GGA-PBE predicts that AlYO3 (R32) has an electron effective mass of 0.51 m_0.
GGA-PBEsol predicts that ScN (Fm-3m) has an electronic density of states at the Fermi level N(E_F) of 0.025 states/eV per atom.
GW (G0W0@PBE) gives TaNbO5 (Pm) (+2% uniaxial strain along [001]) a calculated minimum vertical band gap of 4.234 eV.
rev-vdW-DF2 gives Zn3SeTe2 (I-4m2) a calculated minimum vertical band gap of 0.992 eV.
r²SCAN predicts that Ga3AlP3As (Cm) (remark: doubtful) has an electron effective mass of 0.15 m_0.
r²SCAN predicts that rock-salt PbTe (Fm-3m) has an atomic volume of 34.7 Å^3/atom. Experimentally, it has a volume of 33.60 Å³/atom (diffraction).
GGA-PBE gives TaTe4 (P4/mcc) (remark: without LO-TO splitting) a highest-frequency Γ mode without LO–TO splitting of 174 cm^-1.
revPBE gives Sn3Cd3SSe5 (P3m1) a calculated band gap of 0.62 eV.
optB88-vdW gives chalcopyrite CuGaSe2 (I-42d) an atomic volume of 23.0 Å^3/atom. Experiment gives it a volume of 21.76 Å³/atom (293 K, diffraction).
GGA-PBEsol predicts that Sb10Te3 (R-3m) ((0001) biaxial strain, ε = -1.5%) has a density of states N(E) averaged over approximately E_F ± 0.4 eV of 0.221 states/eV per atom, an E(ε) − E(0) of 3.670 meV per atom and an average of the two in-plane principal stresses (tension taken as positive) of -1.195 GPa.
r²SCAN predicts that dhcp Al (P63/mmc) has a density of states N(E) averaged over approximately E_F ± 0.2 eV of 0.361 states/eV per atom and a Fermi-surface average of v_F of 13.51 10⁵ m/s.
r²SCAN predicts that BaSrTi2O6 (P4/mmm) (+1.5% shear strain between [110] and [001]) has an average nearest-neighbour interatomic distance of 2.110 angstrom, a shortest center-to-vertex distance in the O coordination polyhedron of 1.934 angstrom and a longest O bond length in the first coordination shell of 2.023 angstrom.
GGA-PBE gives CuCo (R-3m) (-0.75% uniaxial strain parallel to [11-20]) an atomic volume of 11.4 Å^3/atom.
GGA-PBEsol gives a 2D sheet of MoV2O8 (-0.5% uniaxial strain along the shortest lattice vector) a hole conductivity effective mass (directional harmonic mean) of 7.690 m_0.
PBE+U gives a sheet of NiClI a maximum spin magnetic moment on a single atom of 1.724 μ_B.
SevenNet-l3i5 (machine-learned potential) gives NiRu5Ge3Si3 (Imm2) a formation energy from the elements of -0.37 eV atom⁻¹.
PET-OMat-S+D3(BJ) (machine-learned potential) gives Hf3S5Se (P3m1) a polycrystalline shear modulus in the Voigt-Reuss-Hill approximation of 28.91 GPa, an E_Hill of 70.52 GPa, an elastic constant C11 of 136.0 GPa, an elastic constant C12 of 29.31 GPa, an elastic constant C13 of 11.19 GPa and an elastic constant C33 of 50.43 GPa.
r²SCAN gives ordered Hg0.5Zn0.5S (P3m1) ([11-20] axis strained by +3%, remaining dimensions unchanged) a calculated minimum vertical band gap of 0.794 eV.
GFN1-xTB (tight binding) predicts that moissanite-6H (SiC) ((0001) biaxial strain, ε = +0.8%) has a calculated minimum vertical band gap of 2.964 eV. Experimentally, unstrained SiC (3C, F-43m) has a smallest direct gap of 5.8 eV (X5v-X1c critical point transition, assigned with band calculation, reflectivity).
r²SCAN gives MgGeSb2 (Pna21) an electron effective mass of 0.36 m_0.
r²SCAN predicts that CsLuSn2O6 (Amm2) (at 1.5 GPa) has an atomic volume of 13.7 Å^3/atom.
GGA-PBEsol gives Al2PtMn6 (P-62m) (remark: doubtful) a formation energy from the elements of 0.01 eV atom⁻¹.
r²SCAN gives Zn2Ag3 (R-3m) (remark: doubtful: it includes the strain energy of another functional's geometry) a formation energy from the elements of 0.01 eV atom⁻¹.
MACE-MPA-0 (machine-learned potential) predicts that α-MoB2 has a lowest optical-branch frequency at the BZ center (negative for an imaginary mode) of 332.1 cm^-1.